First-principles data

Formula & Symmetry & System & experimental value & Theory & Remark & Result \\
\hline
AlCu$_2$Ni & Cmmm & - & - & WC & - & calculated band gap 0.00 eV \\
CsCl-type ScMg & - & - & a = 3.597 Å (experiment quoted from Pearson's Handbook) & DFT-r2SCAN & - & lattice constant a 3.598 Å; density 2.469 g/cm³; mean distance to the nearest neighbour 3.116 Å; shortest distance from Sc to its first shell of neighbours 3.116 Å; longest distance from Sc to its first shell of neighbours 3.116 Å \\
Mg$_4$Se$_3$S$_5$ & P1 & - & - & r²SCAN+D3(BJ)-ATM & doubtful & hole mass (harmonic mean over directions) 0.465 m_e \\
GeSb$_2$Se$_4$ & I$\bar{4}$m2 & - & - & DFT-PBEsol & - & energy of formation -0.17 eV per atom \\
GaIn$_3$Se$_4$ & I$\bar{4}$2m & - & - & DFT (LDA) & - & lowest optical phonon at the zone centre (negative if imaginary) -34.20 cm⁻¹ \\
AlCu$_6$Ir & R$\bar{3}$m & -1% biaxial strain in the (0001) plane & - & DFT-r2SCAN & - & density of states within about 0.2 eV of the Fermi level 0.486 states/eV per atom; energy relative to the unstrained cell 2.992 meV/atom; mean in-plane stress, positive in tension -3.526 GPa \\
FeLaSr$_2$O$_6$ & R$\bar{3}$ & - & - & PET-OMat-S (machine-learned potential) & - & lowest optical phonon at the zone centre (negative if imaginary) 66.36 cm⁻¹ \\
AlInSb$_2$ & P$\bar{4}$m2 & - & - & DFT-PBE & - & calculated band gap 0.33 eV \\
TaHfSr$_2$O$_6$ & I4/m & - & - & optB88-vdW & - & calculated band gap 0.00 eV \\
HgScGe & F$\bar{4}$3m & - & - & DFT-PBE & - & energy of formation -0.11 eV per atom \\
AlIn$_2$P$_2$As & I$\bar{4}$m2 & - & - & GFN1-xTB (tight binding) & without LO-TO splitting & top optical phonon 364 cm⁻¹ \\
HfSnS4 & P2/m & - & - & SevenNet-l3i5+D3(BJ) (machine-learned potential) & - & volume 22.1 Å³ per atom \\
CuAl & Pmmn & - & CuAl (C2/m): volume 14.03 Å³/atom (diffraction) & PBE+D3(BJ) & - & volume 13.1 Å³ per atom \\
TiHfSrBaO$_6$ & F$\bar{4}$3m & - & - & DFT-r2SCAN & - & lattice constant a 8.095 Å; density 6.853 g/cm³; mean distance to the nearest neighbour 2.160 Å \\
GeBi$_2$Te$_4$ & - & freestanding sheet & - & HSE06@PBE & - & calculated band gap 1.40 eV \\
SnPb$_4$Se$_5$ & I4/mmm & - & - & DFT-PBE & - & lowest optical phonon at the zone centre (negative if imaginary) -45.02 cm⁻¹ \\
monoclinic WFeSr$_2$O$_6$ & - & - & - & PBE+U & - & net moment 0.00 μB per atom \\
GaPbLi$_2$ & P4/mmm & on the lattice of Li2PbSn & - & SCAN & doubtful: the k-mesh, or the interpolation on it, may be too coarse & density of states within about 0.2 eV of the Fermi level 0.293 states/eV per atom; mean Fermi velocity 9.758 10⁵ m/s \\
2H-WSSe & P6$_3$mc & -2% biaxial strain in the (0001) plane & WSSe (P3m1): optical gap 1.89 eV (film, 1 layer, 4 K, reflectance contrast and photoluminescence) & GW (G0W0 from PBE) & - & calculated band gap 1.18 eV \\
Mg$_3$HgAg$_2$Y$_3$ & Amm2 & - & - & DFT-PBEsol & - & energy of formation -0.20 eV per atom \\
SnSb$_2$Te$_4$ & - & freestanding sheet, +0.75% biaxial strain in its plane & - & DFT (LDA) & - & ionization potential 5.09 eV \\
MnS$_2$ & Pa$\bar{3}$ & spins ferromagnetic & MnS2 (hauerite, Pa-3): density 3.4816 g/cm³ (X-ray) & DFT-PBEsol & - & lattice constant a 5.437 Å; density 4.920 g/cm³; mean distance to the nearest neighbour 2.255 Å \\
GaFe$_3$O$_6$ & R3 & -0.5% biaxial strain in the (0001) plane & - & DFT-PBEsol & - & largest spin moment on one atom 3.972 μB \\
Pt$_2$Si & P6$_3$/mmc & - & Pt2Si (I4/mmm): density 16.268 g/cm³ (X-ray) & DFT-PBE & - & density 15.25 g/cm³; mean distance to the nearest neighbour 2.516 Å; lattice constant a 4.082 Å; lattice constant c 6.313 Å; mean distance from the Pt site to its first shell of neighbours 2.789 Å \\
AlGaW$_6$ & Pm$\bar{3}$ & +1.2% uniaxial strain along [110] & - & DFT-PBEsol & - & calculated band gap 0.00 eV \\
Mn$_3$SrBaF$_{10}$ & C2/m & - & - & PBE+U & - & lattice constant a 18.98 Å; lattice constant b 6.300 Å; lattice constant c 7.949 Å; β of the conventional cell 109.4 ° \\
VGaO$_2$Se$_2$ & P$\bar{6}$m2 & - & - & PBE+D3(BJ) & - & spin polarisation near the Fermi level -45.53 %; largest spin moment on one atom 0.415 μB \\
Hg$_2$STe & P3m1 & - & - & DFT-PBE & - & density 7.289 g/cm³; mean distance to the nearest neighbour 2.670 Å; lattice constant a 4.476 Å; lattice constant c 7.363 Å; mean distance from the Hg site to its 4 nearest neighbours 2.753 Å \\
GaIn$_3$N$_4$ & Pm & +1.2% shear strain between [010] and [100] & - & DFT (LDA) & - & energy relative to the unstrained cell 0.359 meV/atom; shear stress 0.676 GPa \\
HfSSe & P3m1 & - & - & MACE-MPA-0+D3(BJ) (machine-learned potential) & - & elastic constant C44 9.99 GPa \\
MoNi2Al & Fm-3m & - & - & DFT-PBE & - & elastic constant C44 99.59 GPa; Poisson's ratio (Hill average) 0.404 \\
AlGa$_4$P$_2$As$_3$ & R3m & - & - & PET-OMat-S (machine-learned potential) & - & bulk modulus 66 GPa \\